Q: What does PBE give for a phenacite-type Ge3N4(0001) slab (6.2 Å thick)?
A: The calculated smallest direct gap is 1.059 eV.

Q: What does PBE0@PBE give for a tetragonal HfS4Sn(110) slab (I4_1/a, #88) (4.4 Å thick)?
A: The calculated smallest direct gap is 2.958 eV.

Q: What does LDA give for the neutral nitrogen vacancy (next to 4 Hf and 2 Zr) in tetragonal HfN2Zr (P4/mmm, #123) (32-atom supercell, elemental reference states) (remark: doubtful: it includes the strain energy of another functional's geometry)?
A: The formation energy is 4.55 eV.

Q: What does r2SCAN give for a cadmium dopant on a tin site in rhombohedral Au5Sn (R32, #155) (1-in-4 replacement)?
A: The lattice constant a is 5.100 Å, the lattice constant c is 14.63 Å, the mean distance from the doped site to its 12 nearest neighbours is 2.945 Å and the change in volume per atom is -0.538 %.

Q: What does r2SCAN give for a nitrogen dopant on an oxygen site in cubic BaO3Zr (x_N = 16.7%)?
A: The net spin moment of the cell is 1 μB and the largest spin moment on one atom is 0.719 μB.

Q: What does LDA give for a (100) film of SiO2 (about 8 Å thick)?
A: The calculated band gap is 4.48 eV.

Q: What does r2SCAN give for cubic AlCl3 (Pm-3m, #221)?
A: The electron effective mass is 0.25 m_e.

Task: estimate the PBEsol result for a silicon dopant on an aluminum site in tetragonal AlAs2Ga2P (I-4m2, #119) (1-in-5 replacement).
Answer: lattice constant a 3.947 Å, lattice constant c 16.79 Å, mean distance from the doped site to its 4 nearest neighbours 2.379 Å and change in volume per atom -0.345 %

Task: estimate the rev-vdW-DF2 result for a nanosheet of monoclinic HfS2Se2Ti (Pm, #6) (1-layer).
Answer: ionization potential 5.80 eV

Task: estimate the PBEsol result for the (110) surface of K2NaAlF6 (Fm-3m) (5.7 Å film).
Answer: ionization potential 7.34 eV

As measured, the (001) surface of CTa (Fm-3m) has a work function of 4.3 eV ((001) face, experiment quoted from Aizawa).
Q: What does PBE give for a rock salt CTa(001) slab (Fm-3m, #225) (8.9 Å thick)?
A: The work function is 3.50 eV.

Task: estimate the PBE+D3 result for a zinc dopant on a gallium site (site 1 of 2) in monoclinic As3Ga2In (P2_1, #4) (1-in-8 replacement) (remark: doubtful: it includes the strain energy of another functional's geometry).
Answer: substitution energy 0.50 eV

Q: What does PET-OMat-S (machine-learned potential) give for neutral antisite selenium on the tin sublattice (site 2 of 2) in rhombohedral SSeSn (R3m, #160) (24-atom supercell, elemental reference states)?
A: The formation energy is 1.88 eV.

Q: What does LDA give for an orthorhombic CGeSi4(010) slab (Imm2, #44) (5.4 Å thick)?
A: The mean distance to the nearest neighbour is 2.116 Å, the distance between the film's outermost nuclei is 4.490 Å and the shortest distance between two atoms is 1.868 Å.

Task: estimate the LDA result for a nanosheet of monoclinic Bi3SbSe3Te3 (Pm, #6) (2L).
Answer: electron effective mass 0.10 m_e

In experiments on Ti (P63/mmc), the work function is 4.1 eV (polycrystal, preferred literature value).
Q: What does PBE give for a hexagonal Ti(10-10) slab (P6/mmm, #191) (10.6 Å thick)?
A: The work function is 3.50 eV.

Q: What does MACE-MPA-0 (machine-learned potential) give for a neutral arsenic interstitial in tetragonal AsCdCo (P4/nmm, #129) (24-atom supercell, elemental reference states)?
A: The formation energy is 2.43 eV.

Q: What does PET-OMat-S+D3(BJ) (machine-learned potential) give for a nanosheet of rhombohedral CdS2Sn (R3m, #160) (1-layer)?
A: The cleavage energy is 0.32 J/m2.

Task: estimate the r2SCAN result for the neutral titanium vacancy (site 1 of 4) in orthorhombic Ge6Ti9W (Amm2, #38) (32-atom simulation cell).
Answer: density of states within about 0.4 eV of the Fermi level 0.695 states/eV per atom

Q: What does PBE give for a (0001) film of Co (about 8 Å thick, with Ir for the outermost Co)?
A: The magnetic moment is 0.93 μB/atom.

Task: estimate the HSE06 result for rhombohedral Ge3Si11 (R3m, #160).
Answer: calculated widest gap near the Fermi level 0.953 eV and calculated gap between filled and empty levels 0.953 eV

Task: estimate the PBE result for a monoclinic GaInO3(100) slab (C2/m, #12) (6.5 Å thick).
Answer: ionization potential 6.74 eV

Q: What does vdW-DF-cx give for a trigonal AsGaInSb(11-20) slab (P3m1, #156) (4.3 Å thick)?
A: The ionization potential is 5.12 eV.

Task: estimate the MACE-MPA-0 (machine-learned potential) result for a monoclinic GeNi2Si(100) slab (P2_1, #4) (13.7 Å thick).
Answer: surface energy 0.72 J/m2

Q: What does PBEsol give for a neutral aluminum interstitial in hexagonal AlC4SiTa6 (P-6m2, #187) (48-atom supercell, elemental reference states)?
A: The formation energy is 2.84 eV.

Q: What does HSEsol give for a trigonal CdMnTe2(11-20) slab (P-3m1, #164) (8.5 Å thick)?
A: The largest spin moment on one atom is 4.502 μB.

Q: What does PET-OMat-S+D3(BJ) (machine-learned potential) give for the (11-20) surface of wurtzite ZnS (P63mc) (5.8 Å film)?
A: The surface energy is 0.65 J/m2.

Q: What does PBE give for the (001) surface of rutile GeO2 (P42/mnm) (7.3 Å film)?
A: The mean distance to the nearest neighbour is 1.851 Å, the distance between the film's outermost nuclei is 6.189 Å and the shortest distance between two atoms is 1.807 Å.

Task: estimate the PBE result for a tetragonal AgIO4(110) slab (I-42m, #121) (7.4 Å thick).
Answer: surface energy 0.06 J/m2

Task: estimate the HSE06@PBE result for a nanosheet of rhombohedral Ga2SeTe (R3m, #160) (1-layer) (remark: doubtful).
Answer: ionization potential 5.43 eV

Q: What does PBE give for the (100) surface of MnP (Pnma) (10.4 Å film) (remark: doubtful)?
A: The density of states within about 0.2 eV of the Fermi level is 0.938 states/eV per atom.

Task: estimate the PBE+D3(BJ) result for orthorhombic Ag3Zn (Imm2, #44).
Answer: density of states within about 0.4 eV of the Fermi level 0.254 states/eV per atom